## Nd7ThB48 (neodymium thorium boride) [P4/mmm, No. 123]
DFT-r2SCAN results
difference in reflectivity between polarization directions at a wavelength of 555 nm: 2 points

## Ba3Pt [P-3m1]
r2SCAN+rVV10 results
magnetization M: 0.02 μB per atom

## silver bismuth sulfide [C2/c, No. 15]
DFT-r2SCAN results
volume: 23.6 Å3/atom
experiment: AgBiS2 (P-3m1): volume = 22.79 Å³/atom (diffraction)

## ordered NiHg0.5Cd0.5(1 1 0) [Fdd2, No. 43]
DFT-r2SCAN results
surface energy σ: 1.06 J/m^2

## La2P3N7 [P-42_1m, No. 113]
DFT-r2SCAN results
shear modulus μ: 108 GPa
Young's modulus E: 270 GPa

## Ca2Te2O7 [Fd-3m]
DFT-r2SCAN results
minimum principal-axis plasma energy ħω_p,min: 2.82 eV
ratio of the second-largest to the largest principal plasma energy: 1
solar absorptance αs (flat surface): 62 %
T_vis (daylight, 10 nm thick film): 96 %
−ε′/ε″ (633 nm): 0.00
power reflection coefficient at 633 nm: 1 %

## NbNi4P16 [C2/c]
r2SCAN+rVV10 results
magnetization M: 0.00 μB per atom

## LaNdO2(O2) [Cm, No. 8], temperature: 300
DFT-HSE06 results
phonon thermal conductivity along c at 300 K from Boltzmann transport calculations with the HSE06 hybrid functional: 6.58 W m-1 K-1

## HgZnBe2Te4 (mercury zinc beryllium telluride) [I-4, No. 82]
DFT-HSE06 results
Nv*K* (electrons, HSE06): 1.5
HSE06 electron effective mass along the lightest direction: 0.30 m0
HSE06 conduction-band effective mass in the heavy-mass direction: 1.87 m0
smallest HSE06 direct gap between the first and second conduction bands near the band edge: 0.58 eV
assured Fermi surface complexity factor for electrons from HSE06: 1.3
assured m*_DOS,e (HSE06): 0.51 m0

## Mg4Hf11N16 (magnesium hafnium nitride) [I4/mmm, No. 139]
DFT-r2SCAN results
compression modulus: 239 GPa

## TaIrSi (tantalum iridium silicide) [F-43m, No. 216]
r2SCAN+rVV10 results
shear modulus μ: 95 GPa
Young's modulus E: 252 GPa

## BeWN2 [R3m]
DFT-r2SCAN results
volume: 8.9 Å3/atom

## K2LiTaSe2S2 [Fmm2, No. 42]
r2SCAN+rVV10 results
calculated smallest direct gap: 2.30 eV

## Mg3VO4 [P2/c]
Boltzmann equation in r2SCAN+U results
remark: without scattering by spins
lattice thermal conductivity anisotropy κ_max/κ_min at 300 K (r2SCAN+U, BTE): 1.32
lattice thermal conductivity along the least conductive direction at 300 K (BTE, r2SCAN+U): 20.84 W m-1 K-1
average lattice thermal conductivity at 300 K (r2SCAN+U): 24.2 W m-1 K-1

## TiNbS4 (titanium niobium sulfide) [P-3m1, No. 164]
r2SCAN+rVV10 results
calculated energy band gap: 0.00 eV

## chalcopyrite CuGaS2 [I-42d]
DFT-r2SCAN results
magnetization M: 0.00 μB per atom